Computed values

GFN1-xTB (tight binding) gives brookite titanium(IV) oxide (+3% uniaxial strain along [010]) a cell volume per atom of 9.7 Å³/atom. In the lab, unstrained TiO2 (Pbca) shows a volume of 10.72 Å³/atom (diffraction).
PBEsol predicts that NiWO4 (space group P2/c) has a unit-cell edge length a of 4.530 angstrom, a b of 5.627 angstrom, a unit-cell edge length c of 4.893 angstrom, a D$_{calc}$ of 8.162 g/cc, a nearest-neighbor distance averaged over all atoms of 1.877 angstrom and a conventional unit cell angle β of 90.14 degrees. Experiment gives it a = 4.599, c = 4.907 Å (monoclinic wolframite, diffraction, on the paper's own axes).
r²SCAN gives FeTa$_{3}$S$_{6}$ (space group #182) an electronic density of states near the Fermi level (within about 0.4 eV) of 0.229 states/eV per atom, a spin polarization ratio near the Fermi energy of 28.81 % and a largest local magnetic moment (spin contribution) of 0.952 Bohr magnetons.
optB88-vdW predicts that SrIrCd4 (space group Pmma) (+1.5% biaxial strain in the (001) plane) has an electronic density of states near the Fermi level (within about 0.4 eV) of 0.442 states/eV per atom.
PBE+D3 gives CuAu-ordered In$_{0.5}$Ga$_{0.5}$Sb (space group #115) a bulk modulus B of 45 GPa.
PW91 gives Cr$_{4}$AlCuS$_{8}$ (space group #216) (remark: doubtful) an electronic density of states near the Fermi level (within about 0.4 eV) of 0.103 states/eV per atom and a spin polarization ratio near the Fermi energy of 26.57 %.
LDA predicts that AlCu (space group #187) (-1.5% uniaxial strain along [0001]) has an electronic density of states near the Fermi level (within about 0.2 eV) of 0.228 states/eV per atom, an average band velocity magnitude at E$_{F}$ of 8.561 10⁵ m/s, an E$_{strain}$ of 2.219 meV atom⁻¹ and a uniaxial stress (+ tensile, − compressive) of -3.776 GPa.
PBEsol predicts that antiperovskite InLa$_{3}$N (+2.4% biaxial strain in the (001) plane) has a cell volume per atom of 26.9 Å³/atom. Experimentally, unstrained InLa3N (Pm-3m) has a volume of 26.96 Å³/atom (diffraction).
r²SCAN gives L10 HgPt an electronic density of states near the Fermi level (within about 0.2 eV) of 0.259 states/eV per atom and an average band velocity magnitude at E$_{F}$ of 10.70 10⁵ m/s.
HSE06 gives joegoldsteinite (manganese thiochromite) (remark: not the ground state) a calculated electronic band gap of 1.87 eV.
PBE predicts that Ge$_{2}$AlTaO$_{6}$ (space group #123) has a formation enthalpy of -1.93 eV atom⁻¹.
PBEsol+D3(BJ) gives rocksalt strontium monosulfide (+3% uniaxial strain along [001]) a hole eff. mass (directional harmonic avg.) of 0.494 mₑ, an E$_{strain}$ of 8.745 meV atom⁻¹ and a uniaxial stress (+ tensile, − compressive) of 3.428 GPa.
PBEsol gives ZrGe$_{3}$O$_{8}$ (space group #13) (P2/c order with 50% unlike pairs) a relative energy E$_{rel}$ (reference: C222 ordering) of 3.822 meV atom⁻¹.
PBEsol predicts that Rh$_{2}$PtRu$_{3}$ (space group #156) (-3% biaxial strain in the (0001) plane, other dimensions held) (remark: doubtful: it includes the strain energy of another functional's geometry) has an E$_{strain}$ of 92.31 meV atom⁻¹.
CHGNet 0.3.0+D3(BJ) (machine-learned potential) gives GeSiN$_{2}$O (space group #8) (+3% uniaxial strain along [010]) an E$_{strain}$ of 5.034 meV atom⁻¹ and a uniaxial stress (+ tensile, − compressive) of 4.331 GPa.
GFN1-xTB (tight binding) gives ordered AlP$_{0.5}$As$_{0.5}$ (space group #31) (remark: without LO-TO splitting) a highest-frequency Γ mode without LO–TO splitting of 406 cm-1.
PET-OMat-S+D3(BJ) (machine-learned potential) gives CdCl2 (space group R-3m) (+1.5% uniaxial strain along [1-100], other dimensions held) (remark: without LO-TO splitting) a highest-frequency Γ mode without LO–TO splitting of 218 cm-1.
PBE gives SrPb (space group Cmcm) a D$_{calc}$ of 6.541 g/cc, a nearest-neighbor distance averaged over all atoms of 3.326 angstrom, a unit-cell edge length a of 5.131 angstrom, a b of 12.41 angstrom, a unit-cell edge length c of 4.703 angstrom and an average distance from the Pb site to its 2 nearest neighbors of 3.154 angstrom. In experiments on it, a = 5.018, b = 12.23, c = 4.648 Å (diffraction, on the paper's own axes).
LDA gives rhenium nitride tetrachloride (space group #79) (+2.4% uniaxial strain along [001]) a calculated electronic band gap of 0.89 eV.
PET-OMAD-S (machine-learned potential) gives MnP-type PdSi (space group Pnma) (+1.5% biaxial strain in the (001) plane) a cell volume per atom of 14.7 Å³/atom. Experiment gives unstrained PdSi (Pnma) a volume of 14.51 Å³/atom (diffraction).
PET-OMat-S (machine-learned potential) predicts that ZnPbSeTe (space group #160) has a cell volume per atom of 29.3 Å³/atom.
r²SCAN predicts that SrCaTi2O6 (space group I-42m) (remark: without LO-TO splitting) has a highest-frequency Γ mode without LO–TO splitting of 830 cm-1.
MACE-MPA-0+D3(BJ) (machine-learned potential) gives cubic elpasolite CrKRb$_{2}$F$_{6}$ a cell volume per atom of 18.0 Å³/atom. As measured, it has a volume of 17.14 Å³/atom (diffraction).
PBE predicts that delta-WN (space group P-6m2) has a bulk modulus B of 379 GPa. Measurements on WN (P-6m2) find a bulk modulus of 342 GPa (powder, hydrostatic volume compression).
PBEsol gives Sb$_{3}$Se$_{2}$S (space group #164) a formation enthalpy of -0.08 eV atom⁻¹.
PBE predicts that layered perovskite SRO214 (space group #139) (+0.75% shear strain between [100] and [001]) has a magnetic moment per atom of 0.04 μB/atom.
PBE+D3(BJ) predicts that niobium(IV) oxide (space group #164) (remark: without LO-TO splitting) has a highest-frequency Γ mode without LO–TO splitting of 564 cm-1.
PBEsol predicts that CsAlF4 (space group I-4m2) has a bulk modulus B of 17 GPa.
SevenNet-0 (machine-learned potential) predicts that Pb2NbTiO6 (space group P4/mmm) (remark: without LO-TO splitting) has a highest-frequency Γ mode without LO–TO splitting of 463 cm-1.
LDA predicts that GeSi$_{5}$C$_{6}$ (space group #156) (on the lattice of SnSi5C6) has a nearest-neighbor distance averaged over all atoms of 1.923 angstrom and an average distance from the Ge site to its 4 nearest neighbors of 1.968 angstrom.
r²SCAN+rVV10+SOC predicts that indium(II) sulfide (space group #194) (on the lattice of InSe) has a bulk modulus B of 11 GPa.
PBE0@PBE gives ordered Cd$_{0.5}$Zn$_{0.5}$S (space group #156) a calculated electronic band gap of 3.20 eV.